Simulation summary

When TiBiO4 in Cmcm, no. 63 is calculated with DFT (r2SCAN), the calculated electronic band gap is 0.00 eV. When BaMoO4 in P2_1/m, no. 11 is calculated with hybrid DFT (HSE06), the calculated electronic band gap is 5.79 eV. Measurements on BaMoO4 (scheelite, I41/a) find an optical gap of 4.3 eV (powder, solid-state synthesis at 900 C, crystallite size 154 nm, UV-Vis absorption). When BaCuSi in P4/nmm, no. 129 is calculated with r2SCAN-L, the calculated electronic band gap is 0.00 eV. We ran DFT-PBEsol on a (010) slab of CoCrP2 in P2_1/m, no. 11 (7.7 Å slab) and found that its calculated electronic band gap is 0.00 eV. We ran TASK on CsKTeCl4I2 in I-4m2 and found that its calculated electronic band gap is 2.36 eV. We ran M06-SX on SbVO4 in Pbcn and found that its calculated electronic band gap is 3.84 eV. We ran DFT (r2SCAN) on a (001) slab of SrTeO4 in C2/c, no. 15 (4.1 Å slab) and found that its calculated electronic band gap is 2.24 eV. We ran hybrid DFT (HSE06) on a (110) slab of In3Se2S2 in C2/m, no. 12 (3.7 Å slab) and found that its calculated electronic band gap is 0.00 eV. When a (100) slab of Y4CSn2 in I4/mmm, no. 139 (11.8 Å slab) is calculated with r2SCAN+rVV10, the calculated electronic band gap is 0.00 eV. When a (110) slab of Sr2Cu (≈8 Å thick, Cu → Pd substitution at the outermost Cu sites) is calculated with hybrid DFT (HSE06), the calculated electronic band gap is 0.00 eV. We ran HISS on a (11-20) slab of Mg2Pb2SnS5 in R3m, no. 160 (3.9 Å slab) and found that its calculated electronic band gap is 3.33 eV. We ran hybrid DFT (HSE06) on a (11-20) slab of Hf2PbC in P6_3/mmc, no. 194 (8.3 Å slab) and found that its calculated electronic band gap is 0.00 eV. When NbWSi2C4 in P3m1 is calculated with r2SCAN+SOC, the calculated electronic band gap is 0.00 eV. We ran hybrid DFT (HSE06) on a (010) slab of La2In in Pnma, no. 62 (5.5 Å slab) and found that its calculated electronic band gap is 0.00 eV. We ran HSEsol on a (100) slab of Ca2CuO3 in Immm, no. 71 (6.5 Å slab) and found that its calculated electronic band gap is 0.00 eV. In the lab, bulk Ca2CuO3 (Immm) shows a band gap of 1.7 eV (electron spectroscopy). When a (110) slab of CaMgAuIn in C2/m, no. 12 (12.4 Å slab) is calculated with HSE12s+SOC, the calculated electronic band gap is 0.00 eV. When Au5CuSn6 in P-31m, no. 162 is calculated with DFT-PBEsol, the calculated electronic band gap is 0.00 eV. We ran hybrid DFT (HSE06) on orthorhombic Mo2C and found that its calculated electronic band gap is 0.00 eV. As measured, it has a band gap of 0 eV (alpha-Mo2C, orthorhombic, a metal, no gap). We ran HISS on a (100) slab of Fr2TaOCl5 in I4mm, no. 107 (10.6 Å slab) and found that its calculated electronic band gap is 4.67 eV. When MgLaCuGa2 in I-4m2, no. 119 is calculated with hybrid DFT (HSE06), the calculated electronic band gap is 0.00 eV. We ran DFT (r2SCAN) on the (100) surface of Be4B in P4/nmm (6.7 Å film) and found that its calculated electronic band gap is 0.00 eV. We ran HSE12s on SmScSi in I4/mmm and found that its calculated electronic band gap is 0.00 eV. When Mg2Cd4S4TeSe in Cm, no. 8 is calculated with DFT-PBEsol, the calculated electronic band gap is 1.24 eV. When BaSrSn2O4 in Pmm2 is calculated with DFT (LDA), the calculated electronic band gap is 1.09 eV.